## In5GaP6 [C222, No. 21]
r²SCAN results
formation energy: -0.39 eV/atom

## Heusler FeCo2Ge
r2SCAN+rVV10 results
net magnetic moment: 1.50 μB/atom
measured: saturation moment per atom = 1.42 μB (polycrystal, saturation magnetisation at 5 K)

## VSnS3Se [P3m1, No. 156]
rVV10 results
formation energy: -0.60 eV/atom

## Cs4MoWO4S4 [C2]
HSE06 results
density: 3.886 g/cm³
mean distance to the nearest neighbour: 2.275 Å
lattice constant a: 12.37 Å
lattice constant b: 7.720 Å
lattice constant c: 10.72 Å
β of the conventional cell: 123.1 °

## VNi2Si2 [I4/mmm, No. 139]
N12 results
volume: 12.1 Å³/atom

## LiZrIrGe [F-43m]
WC results
volume: 15.1 Å³/atom

## Al2Zr2Zn [I4/mmm, No. 139]
HSE06 results
remark: doubtful: it includes the strain energy of another functional's geometry
formation energy: -0.30 eV/atom

## AlB2-type magnesium diboride
GGA-PBEsol results
formation energy: -0.13 eV/atom
measured: formation enthalpy = -51.5 kJ/mol, or -0.178 eV/atom (calorimetry)

## IrSnTe [P21/c, No. 14], -1.5% biaxial strain parallel to (001)
GGA-PBEsol results
remark: doubtful: two programs disagree under PBEsol
energy relative to the unstrained cell: 8.545 meV/atom

## Ga4AlNSb4 [R3m, No. 160]
SevenNet-0 (machine-learned potential) results
volume: 26.6 Å³/atom

## tetragonal rutile tin dioxide, -2% [001] uniaxial strain
rigid-ion Morse (force field) results
remark: without LO-TO splitting
highest zone-center phonon frequency: 862 cm-1
measured: unstrained SnO2 (rutile, P42/mnm): highest zone-centre phonon = 782 cm⁻¹ (single crystal, B2g, Raman active)

## Ti2NbBi [P4/mmm, No. 123]
HSE06 results
formation energy: -0.19 eV/atom